## Cd2MnZnTe4 (space group Cm), +1% uniaxial strain along [100]
PBEsol results
net moment: 0.6 μB per atom

## W2Mo2SSe7 (space group Pm, #6)
r²SCAN+rVV10 results
theoretical band gap: 1.0 eV

## Ru3IrO8 (space group C2/m), +0.75% biaxial strain in the (001) plane
MACE-MPA-0 (machine-learned potential) results
energy relative to the unstrained cell: 0.957 meV/atom
mean in-plane stress, positive in tension: 1.871 GPa

## In2SeS, freestanding sheet
PBEsol results
remark: doubtful
electron affinity: 4.4 eV

## InAsSTe2, freestanding sheet
PBEsol results
remark: without LO-TO splitting
top optical phonon: 236 cm⁻¹

## Bi4Sb2Te9 (space group C2/m, #12), biaxially strained by +4.5% in the (001) plane
PET-OMat-S+D3(BJ) (machine-learned potential) results
volume: 34 Å³ per atom

## Hf2MoTiO8 (space group Pmm2)
LDA results
density: 8.720 g/cm³
mean distance to the nearest neighbour: 2.006 Å
lattice constant a: 3.459 Å
lattice constant b: 6.955 Å
lattice constant c: 4.977 Å
mean distance from the Mo site to its 8 nearest neighbours: 2.124 Å

## CuPt-ordered InGaP2 (space group R3m)
AM05 results
theoretical smallest direct gap: 0.705 eV
lab value: band gap 1.8 eV (CuPt-ordered, 298 K, spontaneously ordered sample, approximate value)

## monoclinic Li2ZrO3 (space group C2/c), +1.5% biaxial strain in the (001) plane
PBE results
energy relative to the unstrained cell: 2.529 meV/atom
mean in-plane stress, positive in tension: 2.905 GPa

## zinc-blende indium phosphide, [111] axis strained uniaxially by -2%
GFN1-xTB (tight binding) results
remark: without LO-TO splitting
top optical phonon: 341 cm⁻¹
lab value: InP (F-43m): highest zone-centre phonon 304 cm⁻¹ (at room temperature, by Raman scattering, on a single crystal)

## Zn3MoN4 (space group Pmc21)
WC results
volume: 12 Å³ per atom
lab value: Zn3MoN4 (Pmn21): volume 12.33 Å³/atom (295 K, diffraction)

## rock-salt scandium nitride (space group Fm-3m, #225)
PET-OMat-S (machine-learned potential) results
volume: 12 Å³ per atom
lab value: volume 11.46 Å³/atom (diffraction)

## Mg2Pb3Se5 (space group I4/mmm, #139), [100] axis strained uniaxially by -0.8%
PBE results
hole mass (harmonic mean over directions): 0.213 m_e
energy relative to the unstrained cell: 0.338 meV/atom
uniaxial stress, positive in tension: -0.491 GPa

## defect chalcopyrite mercury gallium selenide
WC results
volume: 25 Å³ per atom

## realgar (AsS) (space group P21/c), +3.6% shear strain between [010] and [001]
r²SCAN+D3(BJ) results
hole mass (harmonic mean over directions): 1.190 m_e
energy relative to the unstrained cell: 1.311 meV/atom
shear stress: 0.465 GPa

## Ge2SeTe (space group P4/mmm, #123)
PBEsol results
lowest optical phonon at the zone centre (negative if imaginary): -99.49 cm⁻¹